Simulation summary

According to GW (G₀W₀@PBEsol), Ruddlesden-Popper Ba2ZrO4 (I4/mmm) has a calculated band gap of 4.77 eV.
According to DFT (PBEsol), Ti4Zn3SnO12 (Im-3) has an atomic volume of 10.4 A^3/atom.
At the MACE-MPA-0 (machine-learned potential) level, GaSbTe3 (Immm) (at 4 GPa) shows an atomic volume of 27.9 A^3/atom.
According to GW (G₀W₀@PBE), hexagonal BN ((0001) biaxial strain, ε = -2%) has a calculated lowest direct band-gap energy E_dir of 5.358 eV. As measured, BN (hexagonal (h-BN), P63/mmc) has a smallest direct gap of 6.45 eV (film, doped, 300 K, photocurrent excitation spectroscopy).
At the DFT (PBEsol) level, Ni4Pt3 (C2/m) (ISPIN = 1) (remark: doubtful) shows a near-Fermi-level density of states (DOS, window half-width ≈ 0.4 eV) of 1.943 states/eV per atom.
According to DFT (PBEsol), CoFe (Pmm2) (-3% biaxial strain in the (001) plane) (remark: doubtful) has an E_strain of 29.16 meV per atom.
At the DFT (PBEsol) level, Li2BC2 (I4/mmm) shows an enthalpy of formation of 0.78 eV per atom.
According to rev-vdW-DF2, AlYB2N4 (P-6m2) has a crystallographic density D_x of 3.442 g cm⁻³, an average nearest-neighbour interatomic distance of 1.836 Å, an a-axis length of 3.180 Å, a cell parameter along the c axis of 10.66 Å and a mean bond length between the Y site and its 3 nearest neighbours of 1.836 Å.